Simulation summary

Compound; Symmetry; Case; experimental value; Method; Remark; Calculated bandgap [eV]
BaO3; Aea2, No. 41; (0 1 0) surface plane, 10.7 Å slab; -; HSEsol+SOC; -; 4.3
VTc; Pm-3m; (110) surface, 10.6 Å film; -; HSE12s; -; 0.0
PtSn2Se6; R-3, No. 148; 2D form, 2L; -; HSE06; -; 2.0
RuCaP; P4/nmm, No. 129; (1 0 1) surface plane, 10.4 Å slab; -; HSE12; -; 0.0
RuI3; P-31m, No. 162; -; -; MGGAC; -; 0.0
InGa4P4Sb; Imm2; (100) surface, 6.0 Å film; -; r2SCAN; -; 0.7
Ag3Sb; P63/mmc; -; Ag3Sb (phase not stated): band gap = 0 eV (metallic, no gap); PBEsol+D3; -; 0.0
RuNb2; P-3m1, No. 164; (10-10) surface plane, 15.6 Å slab; -; PBEsol; -; 0.0
CdHg3Se4; P-43m; -; -; AM05; -; 0.0
VPd2Au2; I4/mmm; (110) surface, 7.8 Å film; -; HSE06; -; 0.0
Ni4Co4Pt5Fe3Pd4; I4mm, No. 107; -; -; PBEsol; -; 0.0
Cu2BaTe2; Pnma, No. 62; (0 1 0) surface plane, 8.8 Å slab; -; HSEsol; -; 2.0
Ga5AlSb4As2; P1; -; -; LDA; -; 0.0
Mg4Te3S; Cm, No. 8; -; -; evGW@r2SCAN; -; 3.6
NbAs2; C2/m, No. 12; -; band gap = 0 eV (a metal, no gap); HSE06; -; 0.0
In2AuPd; P-3m1, No. 164; (10-10) surface plane, 14.5 Å slab; -; PBEsol; -; 0.0
anatase (TiO2); -; (1 1 0) surface plane, 5.3 Å slab; bulk TiO2 (anatase, I41/amd): band gap = 3.2 eV (bulk value); HSE06; -; 4.4
NbS2F2; P-1; sheet, 1 layer; -; HSE06+D3; -; 2.9
ZnAg2La; R-3m, No. 166; (10-10) surface plane, 7.9 Å slab; -; HSEsol+SOC; -; 0.0
GaRu4Y4; C2/m, No. 12; -; -; optB88-vdW; -; 0.0
Y3Ge2; P4/mbm, No. 127; (1 0 1) surface plane, 7.3 Å slab; -; AM05; -; 0.0
BiIrSb; P2_1/c, No. 14; (1 0 0) surface plane, 12.2 Å slab; -; rev-vdW-DF2; -; 0.0
In5As3Sb2; C2/m, No. 12; -; InAs0.6Sb0.4 (random alloy without CuPt ordering, F-43m): band gap = 0.12 eV (film, 13 K, photoluminescence); HSE06; -; 0.0
SnLiAs; R-3m, No. 166; (10-11) surface plane, 14.4 Å slab; -; GAM; -; 0.2
Bi3SbTe6; P2_1/m, No. 11; (0 1 0) surface plane, 8.6 Å slab; -; r2SCAN; -; 1.1
PdPt8; -; (110)-oriented film, slab thickness ca. 12 Å, Miller indices {100} in the underlying cubic lattice, Ru substitution at the outermost Pt positions; -; HSE12s; -; 0.0
LaY5P6; C2/m; -; -; PBEsol; -; 0.0
WNb2CN2; P-6m2, No. 187; (11-20) surface plane, 7.3 Å slab; -; PBEsol; -; 0.0
Ca2CuFeO3S; -; (100) film, about 8 Å thick, with Al for the outermost Fe; -; HSE06; doubtful; 1.2
Ni5CuAl4; P4/mmm; (101) surface, 11.3 Å film; -; HSE06; -; 0.0
Zn3MgSe2S2; Cmm2, No. 35; -; -; r2SCAN-L; -; 2.1
B11 AgTi; P4/nmm, No. 129; -; -; LDA; -; 0.0